Calculated properties

At the DFT (PBEsol) level, a Sn_As center in Na2KAsO4 (I-42m, No. 121) (1 in 4) shows a substitution energy E_sub of 3.47 eV. At the r²SCAN+D3(BJ) level, BiSb3Se6 (Cm, No. 8) shows a length of lattice vector a of 7.019 angstrom, a lattice parameter b of 4.053 angstrom and a lattice parameter c of 19.47 angstrom. At the r²SCAN+D3(BJ) level, a (001)-oriented surface of bcc quicksilver (7.6 Å film) shows a calculated lowest direct bandgap of 1.889 eV. At the DFT (PBEsol) level, a (010)-oriented surface of NiAl3 (nickel trialuminide) (Pnma, No. 62) (7.3 Å film) shows an average nearest-neighbor distance of 2.377 angstrom, a film thickness (nucleus to nucleus) of 6.090 angstrom and a minimum nearest-neighbour distance of 2.326 angstrom. At the DFT (PBEsol) level, a (110)-oriented surface of ordered Zr0.5Ti0.5N (P4/mmm, No. 123) (6.6 Å film) shows a DOS within ~0.2 eV of EF of 0.422 states/eV per atom. According to PET-OMAD-S (machine-learned potential), MoGeSi (I4mm, No. 107) has a Voigt–Reuss–Hill shear modulus of 141.5 GPa, an E_VRH of 338.3 GPa, an elastic constant C11 of 336.1 GPa, an elastic constant C12 of 110.6 GPa, an elastic constant C13 of 91.28 GPa and an elastic constant C33 of 412.6 GPa. At the LAK level, La4O4SSe (P2/m, No. 10) shows a calculated electronic band gap of 3.22 eV. According to LDA+U, a (010)-oriented surface of ordered Hf0.5Ti0.5O2 (P2_1/m, No. 11) (7.3 Å film) has a conduction band minimum below the vacuum level of 4.04 eV. At the DFT (PBE) level, a (110)-oriented surface of c-boron monophosphide (8.0 Å film) shows a valence band maximum below the vacuum level of 5.68 eV. According to DFT-LDA, the (100) surface of TiSe (Pnma) (12.8 Å film) has a WF of 4.98 eV. At the MACE-MPA-0 (machine-learned potential) level, NbTaY2O8 (P2, No. 3) shows a bulk modulus B0 of 138 GPa. At the DFT (PBE) level, the (11-20) surface of InGaAsSb (P3m1) (6.6 Å film) shows a surface energy per unit area of 0.41 J m⁻². At the DFT (PBE) level, Al2Ga2Sb3As (Cm, No. 8) shows a ρ of 4.639 g/cm^3, an average nearest-neighbor distance of 2.598 angstrom, a length of lattice vector a of 14.30 angstrom, a lattice parameter b of 4.311 angstrom, a lattice parameter c of 7.473 angstrom and a β angle of the conventional unit cell of 100.1 deg. At the DFT (PBEsol) level, a (110)-oriented surface of L10 iron platinum (11.4 Å film) shows a WF of 5.03 eV. According to GFN1-xTB (tight binding), a freestanding sheet of Pt3Se4S2 (remark: doubtful: the cell and its end members may not have kept one structure) has an alloy formation energy referenced to the corresponding PtSe2 and PtS2 sheets of -9.135 meV per atom. At the r2SCAN meta-GGA level, a Cl_O center (site 4 of 4) in Zn5MgO6 (R3, No. 146) (8.33% Cl) shows a length of lattice vector a of 5.719 angstrom, a lattice parameter c of 16.00 angstrom, an average distance from the dopant site to its 4 nearest neighbors of 2.457 angstrom and a ΔV_atom/V_atom of 6.118 %. At the DFT (PBEsol) level, a (11-20)-oriented surface of SrBaNF (R3m, No. 160) (7.7 Å film) shows a surface energy per unit area of 0.66 J m⁻². At the DFT (PBEsol) level, NiPd2PtSiGe3 (Pm, No. 6) shows a ρ of 9.894 g/cm^3, an average nearest-neighbor distance of 2.413 angstrom, a length of lattice vector a of 5.581 angstrom, a lattice parameter b of 3.557 angstrom, a lattice parameter c of 6.024 angstrom and a β angle of the conventional unit cell of 90.16 deg. At the PBE+D3(BJ) level, a freestanding sheet of 1T-titanium(IV) selenide (4 layers) shows an energy of cleavage of 0.61 J m⁻². According to DFT (PBEsol), a neutral Rh-on-Pt antisite in RhPtAl2 (P4/mmm) (under -2.25% of biaxial strain in the (001) plane, 32-atom cell, from the pure elements) has a formation energy E_f of -0.26 eV. At the PET-MAD-S 1.6 (machine-learned potential) level, VRuO4 (Cmmm, No. 65) shows a cell volume per atom of 10.0 Å^3/atom. At the DFT (PBE) level, a (110)-oriented surface of ZnSnSb2 (zinc tin antimonide) (I-42d, No. 122) (8.8 Å film) (remark: doubtful: the gap is so narrow that the bands may be crossed or inverted) shows a calculated lowest direct bandgap of 0.609 eV. Experimentally, bulk ZnSnSb2 (chalcopyrite, I-42d) has a band gap of 0.4 eV. According to DFT (PBEsol), Nb2LiNaN4 (P2/m, No. 10) has a ρ of 5.082 g/cm^3, an average nearest-neighbor distance of 2.163 angstrom, an average distance from Na to its 6 nearest neighbors of 2.395 angstrom and an average distance from Li to its 6 nearest neighbors of 2.382 angstrom. According to DFT (PBE), C substituting for Ge in SiGe (Imm2) (under -1.2% of biaxial strain in the (110) plane, 1 in 16) has a length of lattice vector a of 3.921 angstrom, a lattice parameter b of 3.906 angstrom, a lattice parameter c of 5.545 angstrom, an average distance from the dopant site to its 4 nearest neighbors of 2.018 angstrom and a ΔV_atom/V_atom of -2.131 %. At the MACE-MPA-0 (machine-learned potential) level, MnHfFe4O8 (F-43m, No. 216) (remark: not the ground state) shows a cell volume per atom of 12.1 Å^3/atom. According to HSE06@PBE, WZ gallium monoarsenide has a calculated lowest direct bandgap of 1.116 eV. Experiment gives GaAs (zincblende, F-43m) a band gap of 1.43 eV. According to DFT (PBEsol), a (001)-oriented surface of LiF (lithium fluoride) (22.0 Å film) has a valence band maximum below the vacuum level of 7.67 eV. Experimentally, LiF (Fm-3m) has an ionisation energy of 12 eV (approximate value, top of F 2p valence band). According to rev-vdW-DF2, a freestanding sheet of 2H-molybdenum(IV) telluride (1 layer) has a CBM effective mass of 0.58 m₀. At the DFT (PBE) level, an Au_Sn center in rock-salt stannous selenide (Fm-3m, No. 225) (1 in 16) shows a calculated highest occupied to lowest unoccupied eigenvalue gap of 0.000 eV. At the PBE+D3(BJ) level, InSbSeTe2 (R3m, No. 160) shows a calculated highest occupied to lowest unoccupied eigenvalue gap of 0.071 eV. According to HSE06@PBE, a sheet of MoSeTe (P3m1) (2 layers) has a calculated lowest direct bandgap of 1.229 eV. According to PET-OMAD-S (machine-learned potential), alpha-potassium acid fluoride has a cell volume per atom of 13.4 Å^3/atom. As measured, it has a volume of 13.68 Å³/atom (diffraction).